Calculated properties

PBEsol gives the copper zirconium telluride Cu2ZrTe3 [#44] (at 2 GPa) a volume of 27 Å³ per atom.

LDA gives defect chalcopyrite cadmium thioaluminate a volume of 21 Å³ per atom. In the lab, CdAl2S4 (I-4) shows a volume of 22.82 Å³/atom (diffraction).

r2SCAN predicts that SnGe4Se5 [#12] (-1% uniaxial strain along [100]) has a volume of 23 Å³ per atom.

MACE-MPA-0 (machine-learned potential) gives the Ir-Cu-Al compound IrCu4Al5 [#12] a volume of 14 Å³ per atom.

r2SCAN gives CuAgF2 [Pmma] a volume of 12 Å³ per atom.

SOGGA predicts that Sn6Ge5Si5 [#156] (+1% biaxial strain in the (0001) plane) has a volume of 26 Å³ per atom.

TPSS predicts that manganese gallium selenide (MnGa2Se4) [#82] (+1% uniaxial strain along [001]) has a volume of 25 Å³ per atom. Measurements on unstrained MnGa2Se4 (I-4) find a volume of 24.76 Å³/atom (diffraction).

PBEsol predicts that aluminum selenide (Al2Se3) [#33] has a volume of 21 Å³ per atom. When Al2Se3 (Cc) is measured, the volume is 24.63 Å³/atom (diffraction).